DFT results

In2Al2SbAs2P (space group Pmm2) was studied in PET-OMat-S (machine-learned potential), where its formation energy equals -0.28 eV/atom.
ZrTi4N5 (space group Immm) was studied in SCAN, where its density of states within about 0.2 eV of the Fermi level equals 0.402 states/eV per atom.
Within PBE+U, the rubidium vanadium tungsten oxide RbVWO6 (space group Ima2) is found to have a largest spin moment on one atom of 0.000 μB.
Within PBE, the zirconium tin selenide ZrSnSe4 (space group P2/m) (-1.5% (100) biaxial strain) (remark: doubtful: the k-mesh, or the interpolation on it, may be too coarse) is found to have a density of states within about 0.2 eV of the Fermi level of 0.239 states/eV per atom.
Within PET-OMAD-S (machine-learned potential), the tungsten palladium germanide WPdGe (space group P4/nmm) is found to have a formation energy of -0.04 eV/atom.
Within PBE, MnVAs2Br2 (space group Pm) (at 1.5 GPa) is found to have a net magnetic moment of 0.62 μB/atom.
A-type lanthanum oxide (+1.5% (10-10) biaxial strain) was studied in PET-OMat-S (machine-learned potential), where its volume equals 16.8 Å³/atom. In the lab, unstrained La2O3 (Ia-3) shows a volume of 18.62 Å³/atom (diffraction).
Within PBEsol, In2GaN2Sb (space group Imm2) (remark: without LO-TO splitting) is found to have a highest zone-center phonon frequency of 538 cm-1.
the titanium niobium nitride Ti5NbN6 (space group P-3m1) (uniaxial strain ∥ [1-100]: +0.75%) was studied in r²SCAN, where its volume equals 9.8 Å³/atom.
Within PBEsol+D3, PbSi2C3 (space group P3m1) is found to have a lowest optical phonon at the zone centre (negative if imaginary) of 104.7 cm⁻¹.
GaScBN3 (space group P3m1) (using the GaAlBN3 cell parameters) was studied in PBE, where its hole mass (harmonic mean over directions) equals 0.828 m_e.
monoclinic hafnium oxide was studied in PBEsol, where its mean electron effective mass equals 1.26 m_e.
the niobium aluminum carbide Nb3AlC2 (space group P63/mmc) (-2% (0001) biaxial strain) was studied in r²SCAN, where its density of states within about 0.4 eV of the Fermi level equals 0.214 states/eV per atom, its energy relative to the unstrained cell equals 14.15 meV/atom and its mean in-plane stress, positive in tension equals -9.047 GPa.
Mg5Zn2O7 (space group C2/m) (+4.5% uniaxial strain along [010]) was studied in r²SCAN, where its static dielectric constant equals 17.7.
Within LDA, klockmannite copper(II) selenide (remark: doubtful: it includes the strain energy of another functional's geometry) is found to have a formation energy of -0.08 eV/atom. Experiment gives it a formation enthalpy of -39.6 kJ/mol, or -0.205 eV per atom (at 298 K, by calorimetry).
GaAl2As3 (space group Imm2) (at 3 GPa) was studied in PBEsol, where its hole mass (harmonic mean over directions) equals 0.202 m_e.
Within PBEsol, the Er-Pt compound ErPt5 (space group P6/mmm) (-2.4% uniaxial deformation along [11-20], cell otherwise fixed) is found to have a net magnetic moment of 0.44 μB/atom.
alpha-cristobalite germanium dioxide (space group P41212) was studied in r²SCAN (remark: doubtful: it includes the strain energy of another functional's geometry), where its formation energy equals -1.73 eV/atom. In the lab, GeO2 (phase not stated) shows a formation enthalpy of -551 kJ/mol (298 K).
the vanadium niobium tantalum oxide VNb2TaO8 (space group P2/m) was studied in PBEsol, where its formation energy equals -2.71 eV/atom.
the Fe-Co-Pt-Ni compound FeCo3PtNi3 (space group Pmm2) was studied in EAM (force field), where its volume equals 11.3 Å³/atom.
cubic perovskite PbSnO3 (space group Pm-3m) was studied in HSE06@PBE (remark: doubtful: the step to a band edge, which was taken from another method's bands, may not hold here), where its computed band gap equals 3.02 eV. When PbSnO3 (Fd-3m) is measured, the band gap is 2.8 eV (powder, UV-vis diffuse reflectance).
Within PBE+D3(BJ), SnSSe (space group R3m) (on the lattice of WSSe) is found to have a density of states within about 0.2 eV of the Fermi level of 0.571 states/eV per atom and a mean Fermi velocity of 7.332 10⁵ m/s.
Within PBEsol, the yttrium gallium aluminum nitride YGaAlN3 (space group P3m1) (using the InGaAlN3 cell parameters) is found to have a hole mass (harmonic mean over directions) of 0.942 m_e.
Within PBEsol, Zn2PF (space group R-3m) is found to have a formation energy of -0.62 eV/atom.
Within GFN1-xTB (tight binding), HfSi4C5 (space group I-4) is found to have a shear modulus (Hill average) of 87.86 GPa, a Young's modulus (Hill average) of 226.4 GPa, an elastic constant C11 of 270.4 GPa, an elastic constant C12 of 126.0 GPa and an elastic constant C13 of 137.8 GPa.
Within r2SCAN+rVV10, the calcium lanthanum aluminum oxide CaLaAlO4 (space group I4mm) is found to have a volume of 12.0 Å³/atom.
BaSrAsI (space group R3m) was studied in PBE, where its lowest optical phonon at the zone centre (negative if imaginary) equals 50.78 cm⁻¹.
BST50 (space group Pm) was studied in LDA+U, where its mean electron effective mass equals 0.77 m_e.
Within RPBE+D3, InBNAs (space group P-6m2) is found to have a computed smallest direct gap of 0.731 eV.
the hafnium zirconium sulfide HfZr3S8 (space group I-42m) (under 0.5 GPa pressure) was studied in revPBE, where its mean electron effective mass equals 0.27 m_e.
Within GW (G0W0@PBE), wurtzite AlN (space group P63mc) is found to have a computed smallest direct gap of 5.881 eV. Experimentally, it has a band gap of 6.2 eV (2H, 300 K).
Within r²SCAN, TaPbS2 (space group P63/mmc) is found to have a density of states within about 0.2 eV of the Fermi level of 0.308 states/eV per atom.